First-principles data

compound & space group & system & theory & remark & result & experimental value \\
\hline
TiSn$_{3}$S$_{6}$Se$_{2}$ & P3m1 & neutral V$_{\mathrm{Sn}}$ (site 3 of 3), relative to the pure elements, supercell of 36 atoms & DFT (LDA) & doubtful: it includes the strain energy of another functional's geometry & formation energy 4.23 eV & - \\
L12 VNi3 & Pm-3m & - & DFT-PBEsol & - & volume 10.9 Å³/atom & VNi3 (I4/mmm): volume = 11.31 Å³/atom (diffraction) \\